{"formula": "PbAl2ZrO6", "sg": "#155", "xc": "r2SCAN meta-GGA", "hole effective mass m_h* harmonically averaged over directions [m_0]": 1.283}
{"formula": "MgZnSn2O6", "sg": "#146", "case": "under biaxial strain of +1.5% in the (0001) plane, other dimensions fixed", "xc": "r2SCAN+D3(BJ)", "hole effective mass m_h* harmonically averaged over directions [m_0]": 2.130}
{"formula": "Ga2AlN3", "sg": "Cm", "case": "-4.5% biaxial strain in the (100) plane", "xc": "DFT (PBE)", "hole effective mass m_h* harmonically averaged over directions [m_0]": 0.568, "strain energy E_s [meV atom⁻¹]": 52.91, "mean biaxial stress (tension positive) [GPa]": -17.14}
{"formula": "LiGaSiO4", "sg": "I212121", "case": "at 3 GPa", "xc": "r2SCAN meta-GGA", "remark": "doubtful", "hole effective mass m_h* harmonically averaged over directions [m_0]": 4.040}
{"formula": "GaAl3B2As6", "sg": "#8", "xc": "revPBE", "hole effective mass m_h* harmonically averaged over directions [m_0]": 0.213}
{"formula": "Zr2As3NS12", "sg": "#6", "xc": "DFT (PBE)", "remark": "doubtful", "hole effective mass m_h* harmonically averaged over directions [m_0]": 1.018}
{"formula": "SnGeSi2O8", "sg": "#5", "case": "under uniaxial strain of +2% in the [100] direction, other dimensions fixed", "xc": "DFT (PBE)", "hole effective mass m_h* harmonically averaged over directions [m_0]": 3.475, "strain energy E_s [meV atom⁻¹]": 0.430, "σ (uniaxial, tension positive) [GPa]": 0.668}
{"formula": "Ge5Si3", "sg": "#160", "case": "uniaxial [0001] strain of +2.25%", "xc": "LAK", "hole effective mass m_h* harmonically averaged over directions [m_0]": 0.134}
{"formula": "MgCd4ZnS6", "sg": "#156", "case": "+1.2% (10-10) biaxial strain", "xc": "r2SCAN meta-GGA", "hole effective mass m_h* harmonically averaged over directions [m_0]": 0.535, "strain energy E_s [meV atom⁻¹]": 1.714, "mean biaxial stress (tension positive) [GPa]": 1.069}
{"formula": "YGa4N5", "sg": "#166", "xc": "DFT (PBE)", "remark": "doubtful", "hole effective mass m_h* harmonically averaged over directions [m_0]": 0.973}
{"formula": "HfP2S6", "sg": "#43", "case": "-1% (001) biaxial strain", "xc": "r2SCAN meta-GGA", "hole effective mass m_h* harmonically averaged over directions [m_0]": 1.584, "strain energy E_s [meV atom⁻¹]": 0.530, "mean biaxial stress (tension positive) [GPa]": -0.233}
{"formula": "Pb2TiSnO6", "sg": "#38", "xc": "DFT (PBEsol)", "remark": "doubtful", "hole effective mass m_h* harmonically averaged over directions [m_0]": 0.623}
{"formula": "AgLiTaNbO6", "sg": "#146", "xc": "r2SCAN meta-GGA", "remark": "doubtful", "hole effective mass m_h* harmonically averaged over directions [m_0]": 1.877}
{"formula": "Li2P3", "sg": "#12", "xc": "DFT-LDA", "hole effective mass m_h* harmonically averaged over directions [m_0]": 0.690}
{"formula": "In3AlP4", "sg": "#215", "case": "+2.4% (001) biaxial strain", "xc": "r2SCAN meta-GGA", "hole effective mass m_h* harmonically averaged over directions [m_0]": 0.245, "strain energy E_s [meV atom⁻¹]": 8.559, "mean biaxial stress (tension positive) [GPa]": 2.296}
{"formula": "GeSi5N8", "sg": "#166", "case": "pressure: 9 GPa", "xc": "GFN1-xTB (tight binding)", "remark": "doubtful", "hole effective mass m_h* harmonically averaged over directions [m_0]": 3.328}
{"formula": "rhombohedral tungsten disulfide", "case": "-0.75% (0001) biaxial strain", "xc": "r2SCAN+D3(BJ)", "hole effective mass m_h* harmonically averaged over directions [m_0]": 0.671, "strain energy E_s [meV atom⁻¹]": 2.001, "mean biaxial stress (tension positive) [GPa]": -2.403, "observed": "WS2 (single layer, P63/mmc): hole mass = 0.4 m_e (monolayer, film, 110 K, ARPES)"}
{"formula": "W2Mo2S3Se5", "sg": "#8", "xc": "GFN1-xTB (tight binding)", "remark": "doubtful", "hole effective mass m_h* harmonically averaged over directions [m_0]": 1.340}
{"formula": "Ga2AlP3", "sg": "Cmc21", "case": "+1.6% biaxial strain in the (100) plane", "xc": "revPBE", "hole effective mass m_h* harmonically averaged over directions [m_0]": 0.322}
{"formula": "ZrSiC2", "sg": "#186", "case": "+1.2% (0001) biaxial strain", "xc": "DFT (PBEsol)", "hole effective mass m_h* harmonically averaged over directions [m_0]": 0.771, "strain energy E_s [meV atom⁻¹]": 3.501, "mean biaxial stress (tension positive) [GPa]": 3.750}
{"formula": "AlB2N2P", "sg": "P3m1", "xc": "SCAN", "remark": "doubtful", "hole effective mass m_h* harmonically averaged over directions [m_0]": 0.380}
{"formula": "Zn2InAl3O8", "sg": "#166", "case": "pressure: 8 GPa", "xc": "r2SCAN meta-GGA", "hole effective mass m_h* harmonically averaged over directions [m_0]": 1.743}
{"formula": "MgCdSn2O6", "sg": "#146", "case": "+0.5% (0001) biaxial strain", "xc": "DFT (PBEsol)", "hole effective mass m_h* harmonically averaged over directions [m_0]": 2.199, "strain energy E_s [meV atom⁻¹]": 0.529, "mean biaxial stress (tension positive) [GPa]": 1.636}
{"formula": "Li3BiO4", "sg": "#31", "xc": "TPSS", "hole effective mass m_h* harmonically averaged over directions [m_0]": 1.107}
{"formula": "Li2TeO3 (lithium tellurite)", "sg": "#35", "xc": "revTPSS", "hole effective mass m_h* harmonically averaged over directions [m_0]": 1.247}
{"formula": "Pb2SbNbO6", "sg": "#38", "case": "+1.2% (001) biaxial strain", "xc": "r2SCAN meta-GGA", "hole effective mass m_h* harmonically averaged over directions [m_0]": 0.465}
{"formula": "SrZnF4", "sg": "#123", "xc": "DFT (PBEsol)", "remark": "doubtful", "hole effective mass m_h* harmonically averaged over directions [m_0]": 1.810}
{"formula": "Sn2GeSiO8", "sg": "C2", "xc": "RPBE", "remark": "doubtful", "hole effective mass m_h* harmonically averaged over directions [m_0]": 4.243}
{"formula": "Ge2ZrHfO6", "sg": "#123", "xc": "DFT (PBE)", "remark": "doubtful", "hole effective mass m_h* harmonically averaged over directions [m_0]": 1.766}
{"formula": "KAg3O2", "sg": "#164", "xc": "revPBE", "hole effective mass m_h* harmonically averaged over directions [m_0]": 0.881}
{"formula": "cotunnite (lead chloride)", "sg": "#62", "case": "+0.75% (010) biaxial strain", "xc": "DFT (PBE)", "hole effective mass m_h* harmonically averaged over directions [m_0]": 2.807, "strain energy E_s [meV atom⁻¹]": 0.242, "mean biaxial stress (tension positive) [GPa]": 0.179}
{"formula": "PbZnI4", "sg": "#156", "xc": "GLLB-SC", "hole effective mass m_h* harmonically averaged over directions [m_0]": 0.788}